PET-MAD-S 1.6 (machine-learned potential) run on WAlN2 (space group P3m1, trigonal) finished: elastic stiffness constant C44 = 106.3 GPa, νH = 0.268, longitudinal sound velocity vl (polycrystalline) = 6.865 km/s, aggregate shear-wave velocity VS = 3.865 km/s, Debye temperature from elastic constants = 575.0 K
PET-OMat-S (machine-learned potential) run on LaPdZn2Si (space group Imm2) finished: incompressibility = 88 GPa
PBEsol run on Fe3Sn2Pb (space group P-6m2, hexagonal) finished: volume = 18 Å^3/atom
r²SCAN run on Mn3Ga (space group Fm-3m, cubic) finished: heat of formation = -0.2 eV per atom
DD-r2SCANH run on monoclinic zirconia (space group P2_1/c, monoclinic) finished: calculated electronic band gap = 5.9 eV; vs observed: band gap = 5.83 eV (monoclinic, direct)
HSE06 run on La2Zr2O5Te2 (space group I4/mmm, tetragonal), external pressure of 12 GPa finished: unit cell dimension a = 4.023 Å, c-axis lattice parameter = 24.86 Å, ρ_calc = 6.566 g/cm^3, avg. NN distance rNN = 2.296 Å, shortest Zr–neighbor distance in the first coordination shell = 1.902 Å, longest Zr bond length in the first coordination shell = 2.067 Å
r²SCAN run on Ag3Ga (space group Pm-3m, cubic) finished: ρ_calc = 9.640 g/cm^3, avg. NN distance rNN = 2.883 Å, unit cell dimension a = 4.077 Å, mean distance between the gallium site and the 12 closest atoms = 2.883 Å
DD-r2SCANH run on LaSbS2F2 (space group Pmn21) finished: calculated electronic band gap = 3.0 eV
DD-r2SCANH run on ZnBe4SSe4 (space group I-4m2, tetragonal) finished: calculated electronic band gap = 3.9 eV
r2SCAN-L run on Pt4GeSi (space group P4/mmm) finished: volume = 16 Å^3/atom
optB88-vdW run on Ni2HfGe2 (space group I4/mmm, tetragonal) finished: volume = 15 Å^3/atom
HSE06 run on SrCdSbH (space group P3m1) finished: heat of formation = -0.6 eV per atom
r²SCAN run on NiAl4Si (space group P4/mmm, tetragonal) finished: electronic density of states near the Fermi level (within about 0.2 eV) = 0.274 states/eV per atom
MACE-MPA-0 (machine-learned potential) run on SiGe9 (space group Cm) finished: heat of formation = 0.0 eV per atom
HSE06 run on MgPbSn2Te4 (space group P2/m, monoclinic) (remark: doubtful: so small a gap may close between the k-points) finished: calculated electronic band gap = 0.1 eV
HSE06 run on TiFeCoGa (space group F-43m, cubic), keeping the TiFeCoAl lattice finished: magnetic moment = 0.0 μ_B/atom
optB88-vdW run on KIrSe2 (space group P-3m1, trigonal) finished: volume = 24 Å^3/atom
r²SCAN run on IrNiSn4 (space group P4/mmm, tetragonal), keeping the CoNiSn4 lattice finished: calculated electronic band gap = 0.0 eV
LDA run on Ba3Sr3O2S4 (space group Cm, monoclinic) finished: calculated electronic band gap = 2.1 eV
N12 run on SrPb2F6 (space group Immm, orthorhombic) finished: average electron effective mass = 0.81 m0
r²SCAN run on MgO (space group Fm-3m), +2.25% uniaxial strain along [111], other dimensions held finished: strain energy Es = 5.184 meV/atom, axial stress under uniaxial loading (tensile positive) = 8.388 GPa
r²SCAN run on AuZn2AlTe4 (space group I-42m, tetragonal) finished: volume = 29 Å^3/atom
M11-L run on KAsS2 (space group P-3m1, trigonal) finished: hole effective mass (harmonic mean over directions) = 0.961 m0, optical transition energy (median) = 3.599 eV
BLYP run on HfNF (space group R-3m) finished: heat of formation = -2.6 eV per atom
PBEsol run on lithium oxide (space group Pnma, orthorhombic), biaxial ε∥ = -2.4%, (001) plane finished: volume = 7 Å^3/atom; vs observed: unstrained Li2O (Fm-3m): volume = 8.19 Å³/atom (diffraction)
PET-MAD-S 1.6 (machine-learned potential) run on Mg2CuSn (space group P4/mmm, tetragonal) finished: elastic stiffness constant C44 = 23.30 GPa, νH = 0.331, longitudinal sound velocity vl (polycrystalline) = 4.116 km/s, aggregate shear-wave velocity VS = 2.067 km/s, Debye temperature from elastic constants = 258.5 K
r2SCAN+D3(BJ) run on KRbTl2O2 (space group Cm), -2.4% biaxial strain in the (010) plane, other dimensions held finished: static k value = 9
r²SCAN run on Ba3Ti2S6 (space group I4/mmm, tetragonal), biaxial ε∥ = -1%, (001) plane (remark: doubtful) finished: volume = 25 Å^3/atom
r²SCAN run on Cu2CdGeSSe3 (space group Cm), at 4 GPa finished: lowest zone-center optical phonon frequency (negative if imaginary) = 41.51 cm-1
MS-B86bl run on TiMoP (space group Pmmn) finished: electronic density of states near the Fermi level (within about 0.2 eV) = 0.626 states/eV per atom
PBEsol run on Hf2TaN3 (space group Immm, orthorhombic) finished: volume = 11 Å^3/atom
SevenNet-0 (machine-learned potential) run on Mg4Cd2TeSe5 (space group P1) finished: incompressibility = 42 GPa